When CaZnGa2 (Cmcm) is calculated with PBEsol, the mean density of states in a window of roughly ±0.2 eV centred on EF is 0.356 states/eV per atom, the Voigt–Reuss–Hill shear modulus is 29.85 GPa, the Hill-averaged Young's modulus is 76.47 GPa, the isotropic Poisson ratio (VRH) is 0.281, the longitudinal acoustic velocity (polycrystalline average) is 4.257 km s⁻¹ and the transverse sound velocity vt of the polycrystalline aggregate is 2.349 km s⁻¹.

When KAgO2 (C2/m) is calculated with MACE-MPA-0 (machine-learned potential) (remark: without LO-TO splitting), the ω_max(Γ) is 483 cm⁻¹.

When Ga (gallium) (Cmcm) is calculated with PBEsol, the volume is 18 Å3/atom. Measurements on it find a volume of 18.68 Å³/atom (257 K, diffraction).

When L12 CrPd3 (Pm-3m) (+4.5% shear strain between [110] and [001]) is calculated with PBEsol (remark: not the ground state), the magnetization M is 0.6 μB/atom.

When RuPt (P4/mmm) is calculated with AM05 (remark: without LO-TO splitting), the ω_max(Γ) is 213 cm⁻¹.

We ran r2SCAN-L on Cd3ZnSeTe3 (R3m) (-0.75% biaxial strain in the (10-10) plane) and found that its calculated band-gap energy is 0.8 eV.

We ran vdW-DF-C09 on Cu3O (P-31m) (at 6 GPa) and found that its mean density of states in a window of roughly ±0.2 eV centred on EF is 0.224 states/eV per atom.

When Ba2Sr2Bi2O (I4/mmm) is calculated with HSE06, the heat of formation is -1.5 eV per atom.

We ran mBJ on SnSi6C7 (I-4m2) and found that its conduction-band effective mass is 0.33 m_e.

We ran r²SCAN on Mg5HgSe4Te2 (P3m1) and found that its directional harmonic mean hole mass ⟨1/mh*⟩⁻¹ is 0.451 m_e.

We ran PBEsol on K2AgOI (P4/mmm) and found that its conduction-band effective mass is 0.32 m_e.

When CaAuZn2 (R3m) is calculated with r²SCAN, the volume is 21 Å3/atom.

We ran rMS-RPBEl on Cs4H4TeSSe2 (Cm) (remark: doubtful: it relaxed to a cell whose proportions differ from the given one's by over 8%) and found that its directional harmonic mean hole mass ⟨1/mh*⟩⁻¹ is 1.569 m_e and its alloy formation enthalpy from the P1 parent compounds Cs2H2SSe and Cs2H2TeSe is 0.344 meV/atom.

When BaSrCaFeO6 (F-43m) is calculated with mBEEF, the volume is 14 Å3/atom.

When Cs3RbCl4 (Cmmm) is calculated with PBEsol, the conduction-band effective mass is 0.41 m_e.

We ran PBEsol on MgZn4SSe4 (I-4m2) (+1% uniaxial strain along [001]) (remark: without LO-TO splitting) and found that its ω_max(Γ) is 342 cm⁻¹.

We ran rVV10 on PbI2 (Cmc21) and found that its volume is 43 Å3/atom. As measured, PbI2 (R-3m) has a volume of 41.84 Å³/atom (diffraction).

We ran rVV10 on HfVS2Te2 (P-3m1) (on the lattice of HfSnS2Te2) (remark: without LO-TO splitting) and found that its ω_max(Γ) is 210 cm⁻¹.

We ran MS2 on VIr3 (Pm-3m) (at 3 GPa) and found that its volume is 14 Å3/atom. As measured, VIr3 (Pm-3m) at ambient pressure has a volume of 13.85 Å³/atom (diffraction).

When Ba2NiZnAs2 (P-6m2) is calculated with PBEsol, the elastic stiffness c33 is 80.90 GPa, the elastic stiffness c44 is 31.41 GPa, the direction-averaged Drude plasma frequency is 2.670 eV, the unscreened plasma energy in the basal plane is 3.097 eV, the orientationally averaged ρλ figure of merit is 23.89 10⁻¹⁶ Ω m² and the (ρλ)_ab is 19.17 10⁻¹⁶ Ω m².

When BaAg2GeSSe3 (P1) is calculated with PET-OMat-S (machine-learned potential), the heat of formation is -0.7 eV per atom.

We ran LDA on Mg6TiO8 (Fm-3m) (+1.5% uniaxial strain along [001]) and found that its E_strained − E_unstrained is 1.458 meV/atom and its applied uniaxial stress (σ > 0 for tension) is 3.162 GPa.

We ran MACE-MPA-0 (machine-learned potential) on SrInClBr2 (P21/m) and found that its volume is 37 Å3/atom.

We ran r²SCAN on In2AlAs2P (Cm) and found that its density is 4.741 g/cm3, its mean nearest-neighbor separation is 2.465 Å, its a-axis lattice constant is 13.78 Å, its b-axis length is 4.167 Å, its lattice parameter c is 5.894 Å and its β (conventional cell) is 115.2 °.